Calculated properties

We ran r2SCAN+rVV10 on NaAlTe2 [I-4m2] and found that its atomic volume is 30 Å³ per atom.
We ran r2SCAN+rVV10 on K4TeS2 [R-3m] and found that its atomic volume is 33 Å³ per atom.
We ran DFT-r2SCAN on Cu2CdGeS4 [P-42c] and found that its atomic volume is 20 Å³ per atom. As measured, Cu2CdGeS4 (Pmn21) has a volume of 19.85 Å³/atom (diffraction).
When CsH [Cmcm] is calculated with r2SCAN+rVV10, the atomic volume is 28 Å³ per atom. Measurements on CsH (Fm-3m) find a volume of 32.40 Å³/atom (diffraction).
We ran r2SCAN+rVV10 on zinc-blende CdSe [F-43m] and found that its atomic volume is 28 Å³ per atom. Experiment gives CdSe (P63mc) a volume of 28.05 Å³/atom (diffraction).
We ran DFT-r2SCAN on NaLiAs2 [P2_1/c] and found that its atomic volume is 22 Å³ per atom.
When Pa5Bi3Sb [P6_3/mcm] is calculated with r2SCAN+rVV10, the atomic volume is 27 Å³ per atom.
We ran DFT-r2SCAN on gamma-Li3PS4 and found that its atomic volume is 20 Å³ per atom.
We ran DFT-PBE on RbCuCd4As2 [R-3m] and found that its atomic volume is 27 Å³ per atom.
We ran r2SCAN+rVV10 on YH2Br [R-3m] and found that its atomic volume is 16 Å³ per atom.
We ran DFT-PBEsol on LaRuSn [P4/nmm] and found that its atomic volume is 24 Å³ per atom.
When Li2CN2 [I4/mmm] is calculated with HSE06+D3, the atomic volume is 11 Å³ per atom. As measured, it has a volume of 11.78 Å³/atom (diffraction).
We ran rev-vdW-DF2 on BaBiI [P4/nmm] and found that its atomic volume is 39 Å³ per atom.
When SrZnOS [P6_3mc] is calculated with DFT-r2SCAN, the atomic volume is 19 Å³ per atom.
When Cs2LiGaF6 [P-3m1] is calculated with DFT-r2SCAN, the atomic volume is 17 Å³ per atom. In experiments on it, the volume is 17.20 Å³/atom (diffraction).
When AgHgSI [Pmma] is calculated with r2SCAN+D4, the atomic volume is 29 Å³ per atom. Experiment gives it a volume of 29.06 Å³/atom (diffraction).
We ran DFT-r2SCAN on NiPtCuGa [Pmmm] and found that its atomic volume is 13 Å³ per atom.
When ferroelectric RbH2AsO4 is calculated with DFT-r2SCAN, the atomic volume is 14 Å³ per atom.
When Ba2PtZnP2 [P-6m2] is calculated with DFT-r2SCAN, the atomic volume is 25 Å³ per atom.
We ran DFT-r2SCAN on BaCeO3 [Imma] and found that its atomic volume is 17 Å³ per atom. As measured, BaCeO3 (Pnma) has a volume of 16.92 Å³/atom (diffraction).
When RbMg2InCl6 [P6_3/mmc] is calculated with HSE06+D3, the atomic volume is 25 Å³ per atom.
When L12 La3In [Pm-3m] is calculated with DFT-PBE, the atomic volume is 33 Å³ per atom. Experiment gives it a volume of 32.88 Å³/atom (diffraction).
When CaRhH2 [P4/mmm] is calculated with DFT-r2SCAN, the atomic volume is 11 Å³ per atom.
When RbNa2Bi [Pmmn] is calculated with r2SCAN+rVV10, the atomic volume is 37 Å³ per atom.
We ran DFT-r2SCAN on K2NbO3(OH) [Cm] and found that its atomic volume is 14 Å³ per atom.
We ran DFT-r2SCAN on AgScS2 [C2] and found that its atomic volume is 20 Å³ per atom.
When ZnGa2AsP2H3Se [Pm] is calculated with DFT-HSE06, the atomic volume is 19 Å³ per atom.
When Mg2SnO4 [Cmmm] is calculated with DFT-r2SCAN, the atomic volume is 12 Å³ per atom.
We ran DFT-r2SCAN on LiSc3O4 [Pm-3m] and found that its atomic volume is 10 Å³ per atom.
When NaAlI4 [Pmn2_1] is calculated with r2SCAN+rVV10, the atomic volume is 40 Å³ per atom. When NaAlI4 (Pnma) is measured, the volume is 41.29 Å³/atom (diffraction).
When KSbP2Se6 [P2_1] is calculated with r2SCAN+rVV10, the atomic volume is 27 Å³ per atom. Experimentally, it has a volume of 27.52 Å³/atom (diffraction).
When Li6Mg5In4Cl20 [I4/mmm] is calculated with r2SCAN+rVV10, the atomic volume is 22 Å³ per atom.